* NiIr$_3$Si$_2$ (P-3m1): DFT (r2SCAN) total magnetic moment per atom 0.09 Bohr magnetons per atom
* AgScSe$_2$ (P-3m1): HSEsol theoretical smallest direct band-gap energy E$_g$,dir 2.04 eV, crystal density 6.11 g cm⁻³, energy above the convex hull of competing phases -11 meV/atom [expt.: AgScSe2 (orthorhombic, AgErSe2 type, P212121): density = 5.33 g/cm³ (X-ray density)]
* Rb$_2$LiRhBr$_6$ (Fm-3m): r²SCAN+rVV10 total magnetic moment per atom 0.00 Bohr magnetons per atom
* NaYO$_2$ (C2/c): DFT (r2SCAN) volume per atom 13.6 A^3/atom [expt.: volume = 13.62 Å³/atom (diffraction)]
* Cs2NaYBi2 (P-4m2): r²SCAN+rVV10 formation energy -0.75 eV per atom
* Ho(OH)$_2$Cl (P2$_1$/m): optB86b-vdW crystal density 5.59 g cm⁻³, energy above the convex hull of competing phases -55 meV/atom
* demicheleite-(Cl) (BiSCl), gap: HSE06, wavelength: 900, thickness: 500: an independent-particle absorption spectrum with spin-orbit coupling (PBE, with HSE06's shift) theoretical absorption onset offset E$_{onset}$ − E$_g$ including SOC 0.35 eV, difference in optical absorption threshold between polarizations including spin-orbit interaction 0.10 eV, absorption coefficient at 900 nm with SOC 0.00 per μm, maximum theoretical photovoltaic efficiency of a 500 nm thick absorber layer including spin-orbit coupling 15.6 %, SOC-included refractive index at a wavelength of 900 nm 3.04, Δn (900 nm, with SOC) 0.297
* MnFeSi (Pnma): DFT (r2SCAN) crystal density 6.25 g cm⁻³, energy above the convex hull of competing phases 149 meV/atom, crystal binding energy relative to isolated atoms 4.39 eV per atom, DOS(E$_F$) 0.38 per eV per atom
* LuOF (P4/nmm): r²SCAN+rVV10 volume per atom 12.5 A^3/atom
* Sr4Ta2O9 (P321): hybrid DFT (HSE06) total magnetic moment per atom 0.00 Bohr magnetons per atom
* HfTaCo$_4$ (F-43m): DFT (r2SCAN) crystal density 12.49 g cm⁻³, crystal binding energy relative to isolated atoms 5.69 eV per atom, DOS(E$_F$) 0.80 per eV per atom
* LuAgF$_4$ (P-6): DFT (r2SCAN) crystal density 8.03 g cm⁻³, energy above the convex hull of competing phases 13 meV/atom, crystal binding energy relative to isolated atoms 5.10 eV per atom
* LaMnO$_3$ (Im-3): DFT (r2SCAN) highest magnetic moment on any atom 3.37 Bohr magnetons, magnetization 0.78 T, magnitude of the spin polarization at the Fermi level 100 %, energy by which FM order is favored over the best competing order 73 meV per magnetic atom [expt.: LaMnO3 (perovskite, Pnma): ordered moment = 3.9 μB (for Mn)]
* β-CdC$_2$O$_4$: hybrid DFT (HSE06) theoretical VBM–CBM gap 5.23 eV
* Mn$_2$RuPd$_6$Pt$_3$ (P-3m1): DFT (r2SCAN) highest magnetic moment on any atom 4.20 Bohr magnetons, magnetization 0.87 T, magnitude of the spin polarization at the Fermi level 29 %, energy by which FM order is favored over the best competing order 29 meV per magnetic atom
* 1T-Li$_2$MnO$_2$: DFT (r2SCAN) compression modulus 116 GPa
* ScTe (P6$_3$/mmc), no spin: DFT (r2SCAN) theoretical VBM–CBM gap 0.00 eV
* BaSrTc2O6 (P4/mmm): DFT (r2SCAN) formation energy -2.42 eV per atom
* rhombohedral Ba$_2$BiTaO$_6$: DD-RSH-CAM with spin-orbit coupling theoretical E$_g$^dir − E$_g$ (DD-RSH-CAM) 0.03 eV
* YSn$_2$IF$_6$ (R-3m): hybrid DFT (HSE06) theoretical smallest direct band-gap energy E$_g$,dir 3.48 eV, crystal density 3.90 g cm⁻³, energy above the convex hull of competing phases 10 meV/atom
* PdF2-type ZnF$_2$: r²SCAN+rVV10 formation energy -2.60 eV per atom [expt.: ZnF2 (P42/mnm): formation enthalpy = -764.4 kJ/mol (298 K, fluorine bomb calorimetry)]
* RbZn$_2$GaAs$_3$ (P4$_2$/mmc): r²SCAN+rVV10 volume per atom 24.1 A^3/atom
* KLi3CuBr5 (P21): r²SCAN+rVV10 crystal density 3.22 g cm⁻³, crystal binding energy relative to isolated atoms 3.19 eV per atom
* LiLaReO5 (C2/c): a test of r²SCAN's magnetic order (no splitting calculated) average altermagnetic splitting ⟨ΔE⟩ from HSE06 0.000 eV